When tetragonal ZnNb [P4/nmm] is calculated with DFT (r2SCAN), the ΔE$_f$ is 0.10 eV atom⁻¹.

We ran DFT-PBE on Ta2CoB2 [P4/mbm] and found that its ΔE$_f$ is -0.66 eV atom⁻¹.

We ran DFT-PBE on spinel MnCr2S4 [Fd-3m] and found that its ΔE$_f$ is -0.72 eV atom⁻¹.

When tetragonal iridium monoboride [I4$_1$md] is calculated with DFT (r2SCAN), the ΔE$_f$ is -0.22 eV atom⁻¹.

We ran DFT-PBEsol on tetragonal ordered K$_{0.5}$Li$_{0.5}$N$_3$ [I4/mcm] and found that its ΔE$_f$ is -0.20 eV atom⁻¹.

When LaBi3O6 [P31c] is calculated with DFT-PBE, the ΔE$_f$ is -1.64 eV atom⁻¹.

We ran DFT-PBE on tetragonal ruthenium(IV) oxide [P4$_2$/mnm] and found that its ΔE$_f$ is -1.02 eV atom⁻¹. Experimentally, it has a formation enthalpy of -72.8 kcal/mol (298 K).

When cubic germanium tetrabromide [I$\bar{4}$3m] is calculated with rev-vdW-DF2, the ΔE$_f$ is -0.53 eV atom⁻¹.

We ran DFT-PBE on Li2AuIn [F-43m] and found that its ΔE$_f$ is -0.48 eV atom⁻¹.

We ran r²SCAN+U on triclinic calcium manganese pyrophosphate [P$\bar{1}$] and found that its ΔE$_f$ is -2.78 eV atom⁻¹.

We ran DFT (r2SCAN) on CrB-type strontium monosilicide and found that its ΔE$_f$ is -0.55 eV atom⁻¹. As measured, SrSi (Cmcm) has a formation enthalpy of -103.4 kJ/mol, or -0.5358 eV/atom (powder, 298 K, Knudsen effusion mass spectrometry and weight loss).

We ran DFT (r2SCAN) on monoclinic SnNiCa [P2$_1$/c] and found that its ΔE$_f$ is -0.48 eV atom⁻¹.